Simulation summary

orthorhombic Ti2TaHfSi4 (Pmmm), +2% equibiaxial strain in (001), other strain components zero
functional: PET-MAD-S 1.6 (machine-learned potential)
energy relative to the unstrained cell: 10.29 meV/atom
mean in-plane stress, positive in tension: 5.059 GPa

Si2N2O (Cmc21), +2% biaxial strain in the (100) plane
functional: LDA
mean electronic relative permittivity: 3.386
long-wavelength refractive index (mean over directions): 1.840
experimental value: unstrained Si2N2O (Cmc21): refractive index 1.855 (at 589 nm, middle principal value)

monoclinic Ge2Bi2STe4 (Cm)
functional: PBEsol
calculated smallest direct gap: 0.237 eV

orthorhombic W2MoSi6 (C222), -2.4% isotropic strain within the (010) plane
functional: HSEsol
calculated band gap: 0.2 eV

Ta2GeTe (Imm2), +1.5% biaxial strain in the (010) plane
functional: CHGNet 0.3.0 (machine-learned potential)
remark: doubtful: it relaxed to a cell whose proportions differ from the given one's by over 8%
volume: 21 Å³/atom

CsCl-type SiRu (Pm-3m), +1.6% biaxial strain in the (001) plane
functional: r2SCAN
density of states within about 0.2 eV of the Fermi level: 0.112 states/eV per atom

Mn2AlC2 (Cmmm)
functional: PBEsol
remark: doubtful: it includes the strain energy of another functional's geometry
energy of formation: 0.4 eV/atom

orthorhombic GeSi5 (Imm2), +3% axial strain in the [001] direction
functional: Tersoff (force field)
energy relative to the unstrained cell: 5.509 meV/atom
uniaxial stress, positive in tension: 2.925 GPa

rhombohedral ordered Ta0.5Nb0.5Co2 (R-3m)
functional: PET-OMat-S (machine-learned potential)
elastic constant C44: 107.3 GPa
Poisson's ratio (Hill average): 0.269
longitudinal speed of sound in a polycrystal: 5.702 km/s
transverse speed of sound in a polycrystal: 3.205 km/s
elastic Debye temperature: 455.9 K

hexagonal Mo3ReS8 (P-6m2)
functional: r2SCAN
density of states within about 0.4 eV of the Fermi level: 0.206 states/eV per atom
spin polarisation near the Fermi level: 44.03 %

tetragonal CuInSn2P4 (I-4), +1.2% axial strain in the [001] direction
functional: PBEsol
energy relative to the unstrained cell: 0.681 meV/atom
uniaxial stress, positive in tension: 0.850 GPa

Rh3Pb2S2 (R-3m), -1% biaxial strain in the (0001) plane
functional: PBEsol
lattice constant a: 5.656 Å
lattice constant c: 13.90 Å
density: 10.19 g/cm³
mean distance to the nearest neighbour: 2.461 Å
shortest distance from Rh to its first shell of neighbours: 2.313 Å
longest distance from Rh to its first shell of neighbours: 2.313 Å
experimental value: unstrained Rh3Pb2S2 (R-3m): a = 5.696 Å (293 K, X-ray diffraction); unstrained Rh3Pb2S2 (rhodplumsite, R-3m): density 9.85 g/cm³

tetragonal SnZnO2 (P4mm), external pressure of 1.5 GPa
functional: PBE+D3(BJ)
change in volume: -5.693 %

orthorhombic TiNbO4 (Pmn2_1), -1.2% isotropic strain within the (100) plane
functional: PBEsol
longest distance from O to its first shell of neighbours: 2.048 Å
strain normal to the (100) plane: 0.966 %

orthorhombic ordered Al0.75In0.25N (Cmmm)
functional: PW91
remark: doubtful: it includes the strain energy of another functional's geometry
energy of formation: -0.7 eV/atom

trigonal indium(III) oxide (P-3m1)
functional: HSEsol
calculated band gap: 2.1 eV
experimental value: In2O3 (Ia-3): band gap 2.6 eV

hexagonal ordered Ta0.5Nb0.5N (P-6m2), +2% [0001] uniaxial strain, lateral dimensions fixed
functional: PBE
mean distance to the nearest neighbour: 2.252 Å
shortest distance from N to its first shell of neighbours: 2.250 Å
longest distance from N to its first shell of neighbours: 2.256 Å

BiSbS3, isolated sheet
functional: PBE0@PBE
electron affinity: 4.8 eV

Sr2ZrRuO6 (P4/mmm)
functional: LDA
remark: not the ground state
density of states at the Fermi level: 0.512 states/eV per atom
largest spin moment on one atom: 0.000 μB

trigonal Bi3TeSe2 (P-3m1), -3% isotropic strain within the (0001) plane
functional: PBE+D3(BJ)
lattice constant a: 4.164 Å
lattice constant c: 23.70 Å
density: 8.516 g/cm³
mean distance to the nearest neighbour: 2.946 Å
shortest distance from Bi to its first shell of neighbours: 2.858 Å
longest distance from Bi to its first shell of neighbours: 3.386 Å
experimental value: unstrained Bi3TeSe2 (telluronevskite, P-3m1): a = 4.264, c = 23.25 Å

bcc titanium
functional: PBE
volume: 17 Å³/atom
experimental value: volume 17.68 Å³/atom (298 K, diffraction)

Cs2LiInCl6 (R-3m), +1.6% biaxial strain in the (0001) plane, other dimensions held
functional: r2SCAN
hole mass (harmonic mean over directions): 1.841 m_e
energy relative to the unstrained cell: 1.666 meV/atom
mean in-plane stress, positive in tension: 0.681 GPa

monoclinic Sr2HfPbO6 (C2/m)
functional: PBE
remark: doubtful: it includes the strain energy of another functional's geometry
energy of formation: -2.5 eV/atom

face-centered cubic cobalt
functional: PBE
bulk modulus: 205 GPa
experimental value: bulk modulus 182 GPa (300 K)